With PBE, we obtain for cubic K2ReCl6 (remark: not the ground state) a mean atomic volume of 27.9 A^3/atom. As measured, K2ReCl6 (Fm-3m) has a volume of 26.64 Å³/atom (diffraction).
Calculations on a sheet of rhombohedral Hf3S5Se (R3) (3 layers) with r2SCAN yield an average electron effective mass of 0.45 m0.
Calculations on neutral sulfur on the molybdenum site (S_{Mo}) (next to 6 Se) in monoclinic W2Mo3S3Se7 (Cm) (30-atom cell, from the pure elements) with rVV10 (remark: doubtful: it relaxed to a cell whose proportions differ from the given one's by over 8%) yield a formation energy E_f of 4.41 eV.
With PBE, we obtain for arsenic at the germanium position (As_{Ge}) in tetragonal Ti2Pt2GeSi (P-4m2) (1 in 4) an a-axis lattice constant of 4.200 Å, a unit-cell parameter c of 5.953 Å, a ⟨dNN⟩ (dopant site, 4-fold coordination) of 2.610 Å and a relative change in volume per atom of 0.245 %.
Calculations on a sheet of NbMoS4 (Cm) (3 layers) with optB88-vdW yield a near-Fermi-level density of states (DOS, window half-width ≈ 0.2 eV) of 0.505 states/eV per atom.
Calculations on the (010) surface of α-SnS (Pnma) (8.0 Å film) with WC yield a theoretical band-gap energy of 1.02 eV. In the lab, bulk SnS (orthorhombic, Pnma) shows a band gap of 1.1 eV (approximate).
With PBEsol, we obtain for the (11-20) surface of trigonal Cd2PI (P3m1) (4.3 Å film) an average nearest-neighbour interatomic distance of 2.538 Å, a z_max − z_min of the slab's atomic positions of 3.038 Å and a minimum distance between any two atoms of 2.435 Å.
Calculations on N substituting for S in Zr2CS MAX phase (P63/mmc) (25% N) with r2SCAN (remark: doubtful: the average over energy may be far from the value at the Fermi level itself, and can even change the other way) yield a near-Fermi-level density of states (DOS, window half-width ≈ 0.4 eV) of 0.225 states/eV per atom.